| compound | space group | system | measured | theory | remark | result |
|---|---|---|---|---|---|---|
| Pt2CuAl | I4/mmm | - | - | PET-OMAD-S (machine-learned potential) | - | Voigt–Reuss–Hill shear modulus 77.78 GPa; isotropic Young's modulus in the Voigt–Reuss–Hill (VRH) scheme 206.8 GPa; energy relative to the P4/mmm phase -9.95 meV per atom; Poisson's ratio (Voigt–Reuss–Hill average) 0.329; speed of sound (longitudinal, polycrystalline) 4.562 km s⁻¹; transverse wave speed c_T in a polycrystalline solid 2.303 km s⁻¹ |
| TiCoSi | P63mc | - | - | AM05 | - | mean atomic volume 13 A^3/atom |
| monoclinic ZnCdMgTeSe₂ | Pm, No. 6 | - | - | DFT-r2SCAN | - | computed band gap 1.5 eV |
| cubic AlLa₃S | Pm3̄m, No. 221 | - | - | MACE-MPA-0 (machine-learned potential) | - | Voigt–Reuss–Hill shear modulus 21.10 GPa; isotropic Young's modulus in the Voigt–Reuss–Hill (VRH) scheme 55.63 GPa; elastic constant C11 111.0 GPa; elastic constant C12 21.06 GPa; elastic constant C44 12.01 GPa; Poisson's ratio (Voigt–Reuss–Hill average) 0.318 |
| zinc-blende MgSe | - | +3% biaxial (110) strain at constant perpendicular cell length | - | DFT-r2SCAN | - | mean nearest-neighbour distance 2.614 Å; minimum first-shell distance around Se 2.614 Å; maximum distance from Se to its first-shell neighbors 2.633 Å |
| tetragonal ThHfBr₈ | I4̄m2, No. 119 | - | - | PET-MAD-S 1.6 (machine-learned potential) | - | elastic constant C44 14.19 GPa; Poisson's ratio (Voigt–Reuss–Hill average) 0.256; speed of sound (longitudinal, polycrystalline) 3.268 km s⁻¹; transverse wave speed c_T in a polycrystalline solid 1.871 km s⁻¹; Debye temperature from elastic wave velocities 199.1 K |
| monoclinic ordered Mg₀.₅Zn₀.₅O | C2/m, No. 12 | uniaxial [010] strain of -3% | - | DFT-r2SCAN | - | mean atomic volume 9 A^3/atom |
| tetragonal ordered Mg₀.₅Cd₀.₅Se | P4̄m2, No. 115 | (001) plane strained biaxially by -1.2% | - | PBEsol on HSE06 bands + spin-orbit coupling | - | directionally averaged electron mobility at 300 K 385.1 cm2/V·s; mean mobility of electrons parallel to the strained plane at T = 300 K 389.1 cm2/V·s; electron mobility μ_e normal to the strain plane at 300 K 377.2 cm2/V·s; isotropically averaged hole mobility (T = 300 K) 33.80 cm2/V·s; ⟨μ_h⟩ in the strained plane (300 K) 37.82 cm2/V·s; μ_h (300 K, perpendicular to the strained plane) 25.76 cm2/V·s |
| tetragonal CO₂ | P4₂/mnm, No. 136 | at 6 GPa | - | r2SCANh | - | computed band gap 8.1 eV |
| TlIn2H3F6 | C2/m | - | - | DFT-PBEsol | doubtful: the cell and its end members may not have kept one structure | mixing enthalpy with respect to R3̄m TlHF₂ and R3̄m InHF₂ -0.246 meV per atom |
| rhombohedral Sc₂CS | R3m, No. 160 | +2% biaxial (0001) strain at constant perpendicular cell length | - | r2SCANh | - | computed lowest direct bandgap 1.543 eV |
| tetragonal ordered Sc₀.₂₅In₀.₂₅Al₀.₅N | P4̄m2, No. 115 | at 5 GPa | - | SevenNet-0 (machine-learned potential) | - | mean atomic volume 13 A^3/atom |
| tetragonal AuZn₂Y₂Ca | I4mm, No. 107 | - | - | optB86b-vdW | doubtful: it includes the strain energy of another functional's geometry | ΔH_f -0.5 eV per atom |
| tetragonal Be₄HgS₅ | I4̄m2, No. 119 | - | - | DFT-PBEsol | - | Voigt–Reuss–Hill shear modulus 48.42 GPa; isotropic Young's modulus in the Voigt–Reuss–Hill (VRH) scheme 122.9 GPa; elastic constant C11 159.3 GPa; elastic constant C12 33.48 GPa; elastic constant C13 66.47 GPa |
| tetragonal ordered Ga₂GeTe₀.₅Se₀.₅ | I4̄, No. 82 | - | - | PET-MAD-S 1.6 (machine-learned potential) | - | ΔH_f -0.3 eV per atom |
| rhombohedral CuCo₃Ta₂ | R3̄m, No. 166 | - | - | DFT-r2SCAN | - | lowest ω_opt(Γ) (< 0 if imaginary) -74.82 cm^-1 |
| tetragonal Al₅Ti₃ | P4/mmm, No. 123 | cell parameters taken from Ti₃Pd₅ | - | DFT (LDA) | - | electronic DOS in a window of about ±0.2 eV centered on the Fermi energy 1.340 states/eV per atom |
| C40 VSi2 | P6222 | +2.4% uniaxial strain along [11-20], other dimensions held | - | CHGNet 0.3.0 (machine-learned potential) | - | elastic strain energy 4.272 meV per atom; uniaxial tensile stress (negative in compression) 4.303 GPa |
| orthorhombic ordered Mg₀.₂Zn₀.₈Se₀.₂Te₀.₈ | Imm2, No. 44 | uniaxial [001] strain of -2.4% | - | DFT-PBEsol | doubtful | ε_∞ (isotropic average) 8.042; direction-averaged n(0) 2.836 |
| monoclinic ordered HfS₁.₅Se₀.₅ | Pm, No. 6 | (100) plane strained biaxially by -1.5% | - | PET-MAD-S 1.6+D3(BJ) (machine-learned potential) | - | elastic strain energy 5.098 meV per atom; ⟨σ_∥⟩ (tension positive) -2.397 GPa |
| tetragonal B₃N₂As | I4̄m2, No. 119 | uniaxial [110] strain of +1.5% | - | DD-r2SCANH | - | computed band gap 1.9 eV |
| hexagonal ordered Si₀.₅Ge₀.₅ | P6̄m2, No. 187 | - | Si0.5Ge0.5 (diamond-type random alloy, Fd-3m): highest zone-centre phonon = 490 cm⁻¹ (film, 300 K, Raman scattering) | DFT-r2SCAN | without LO-TO splitting | highest Γ-point phonon frequency 468 cm^-1 |
| trigonal BiInCl₆ | P312, No. 149 | - | - | BEEF-vdW | - | bulk modulus K 12 GPa |
| cubic NbGaBa₂O₆ | Fm3̄m, No. 225 | - | - | MS1 | - | mean atomic volume 13 A^3/atom |
| cubic Fe₄VMg | F4̄3m, No. 216 | cell parameters taken from MgTiFe₄ | - | DFT-r2SCAN | doubtful | lowest ω_opt(Γ) (< 0 if imaginary) 150.8 cm^-1 |
| antiperovskite SnCa₃O | - | (111) plane strained biaxially by +1.5% | - | DFT-PBEsol | - | elastic strain energy 4.348 meV per atom; ⟨σ_∥⟩ (tension positive) 2.079 GPa |
| tetragonal Cu₂BiLaO₂Te₂ | P4mm, No. 99 | - | - | DFT-HSE06 | - | computed band gap 0.7 eV |
| trigonal TiCdTeO₆ | P312, No. 149 | - | - | DFT-r2SCAN | - | ΔH_f -1.9 eV per atom |
| orthorhombic Ni₄YGe | Cmmm, No. 65 | - | - | PBEsol+DMFT | - | largest local d moment surviving at long times in the paramagnet 0.074 μ_B; max. instantaneous d moment 1.009 μ_B; quasiparticle mass renormalization 1.346 |
| hexagonal MoN | P6₃/mmc, No. 194 | (101̄0) plane strained biaxially by -1.2% | - | rMS-RPBEl | - | electronic DOS in a window of about ±0.2 eV centered on the Fermi energy 0.359 states/eV per atom; elastic strain energy 7.443 meV per atom; ⟨σ_∥⟩ (tension positive) -9.509 GPa |
| wurtzite-stannite Cu₂MgSiSe₄ | - | +2.25% shear, axes [010] and [100] | - | DFT-r2SCAN | - | computed lowest direct bandgap 1.336 eV |
| monoclinic ordered Cs₁.₅K₀.₅AuP | Pm, No. 6 | cell parameters taken from Cs₃KAg₂P₂ | - | DFT-PBEsol | doubtful | static relative permittivity 14 |